Computed values

DFT-r2SCAN run on D1a MoNi4 finished: resistivity at 300 K with current parallel to a = 38 μΩ cm, ρ (I ∥ c) at 300 K = 26 μΩ cm [measured: resistivity = 48 μΩ cm (298 K)]
DFT-r2SCAN run on Sc2MgGe2 (space group P4/mbm) finished: resistivity at 300 K with current parallel to a = 37 μΩ cm, ρ (I ∥ c) at 300 K = 22 μΩ cm
PBEsol with spin–orbit coupling run on LuZnSn2 (space group P4/nmm) finished: resistivity at 300 K with current parallel to a = 21 μΩ cm, ρ (I ∥ c) at 300 K = 36 μΩ cm
DFT-r2SCAN run on ZrAuGa (space group P-6m2) finished: resistivity at 300 K with current parallel to a = 45 μΩ cm, ρ (I ∥ c) at 300 K = 95 μΩ cm
DFT-r2SCAN run on CuAl2-type Ta2Ni (space group I4/mcm) finished: resistivity at 300 K with current parallel to a = 48 μΩ cm, ρ (I ∥ c) at 300 K = 31 μΩ cm
DFT-r2SCAN run on TiRhPdCu (space group Pmmm) finished: resistivity at 300 K with current parallel to a = 15 μΩ cm, ρb(300 K) = 18 μΩ cm, ρ (I ∥ c) at 300 K = 12 μΩ cm
DFT-r2SCAN run on Pd5Cu4 (space group I4/mmm) finished: resistivity at 300 K with current parallel to a = 5.2 μΩ cm, ρ (I ∥ c) at 300 K = 5.2 μΩ cm
PBEsol with spin–orbit coupling run on Sc5Bi4Te (space group I4/m) finished: resistivity at 300 K with current parallel to a = 26 μΩ cm, ρ (I ∥ c) at 300 K = 27 μΩ cm
DFT-r2SCAN run on CaNi4As3 (space group P4/mmm) finished: resistivity at 300 K with current parallel to a = 31 μΩ cm, ρ (I ∥ c) at 300 K = 45 μΩ cm
DFT-r2SCAN run on C14 Laves phase CsNa2 (space group P63/mmc) finished: resistivity at 300 K with current parallel to a = 34 μΩ cm, ρ (I ∥ c) at 300 K = 37 μΩ cm
DFT-r2SCAN run on Pt3Sn4 (space group R-3m) finished: resistivity at 300 K with current parallel to a = 11 μΩ cm, ρ (I ∥ c) at 300 K = 26 μΩ cm
DFT-PBEsol run on GdRh3B2 (space group P6/mmm) finished: resistivity at 300 K with current parallel to a = 83 μΩ cm, ρ (I ∥ c) at 300 K = 15 μΩ cm
DFT-r2SCAN run on ZrP2 (space group Pnma) finished: resistivity at 300 K with current parallel to a = 31 μΩ cm, ρb(300 K) = 34 μΩ cm, ρ (I ∥ c) at 300 K = 81 μΩ cm
DFT-r2SCAN run on Ca3Mg4Ga4 (space group Immm) finished: resistivity at 300 K with current parallel to a = 31 μΩ cm, ρb(300 K) = 31 μΩ cm, ρ (I ∥ c) at 300 K = 40 μΩ cm
DFT-r2SCAN run on La2InGe2 (space group P4/mbm) finished: resistivity at 300 K with current parallel to a = 94 μΩ cm, ρ (I ∥ c) at 300 K = 38 μΩ cm
PBEsol with spin–orbit coupling run on CaAu2Si2 (space group I4/mmm) finished: resistivity at 300 K with current parallel to a = 17 μΩ cm, ρ (I ∥ c) at 300 K = 12 μΩ cm
PBEsol with spin–orbit coupling run on Ta4C3 (space group R3m) finished: resistivity at 300 K with current parallel to a = 56 μΩ cm, ρ (I ∥ c) at 300 K = 77 μΩ cm [measured: TaC0.75 (alloy, γ, Fm-3m): resistivity = 110.8 μΩ cm]
DFT-r2SCAN run on LaPtGa6 (space group P4/mmm) finished: resistivity at 300 K with current parallel to a = 18 μΩ cm, ρ (I ∥ c) at 300 K = 37 μΩ cm
DFT-r2SCAN run on Ba4PdZn3 (space group Pmm2) finished: resistivity at 300 K with current parallel to a = 92 μΩ cm, ρb(300 K) = 100 μΩ cm, ρ (I ∥ c) at 300 K = 400 μΩ cm
PBEsol with spin–orbit coupling run on Ta2Se (space group P4/nmm) finished: resistivity at 300 K with current parallel to a = 120 μΩ cm, ρ (I ∥ c) at 300 K = 190 μΩ cm
DFT-r2SCAN run on Ni2SbTe2 (space group P63/mmc) finished: resistivity at 300 K with current parallel to a = 23 μΩ cm, ρ (I ∥ c) at 300 K = 87 μΩ cm
DFT-r2SCAN run on La2Rh3Si5 (space group Ibam) finished: resistivity at 300 K with current parallel to a = 160 μΩ cm, ρb(300 K) = 120 μΩ cm, ρ (I ∥ c) at 300 K = 86 μΩ cm
DFT-r2SCAN run on Nb3AlC2 (space group P63/mmc) finished: resistivity at 300 K with current parallel to a = 50 μΩ cm, ρ (I ∥ c) at 300 K = 84 μΩ cm
DFT-r2SCAN run on Rh5Ga6 (space group Immm) finished: resistivity at 300 K with current parallel to a = 12 μΩ cm, ρb(300 K) = 30 μΩ cm, ρ (I ∥ c) at 300 K = 23 μΩ cm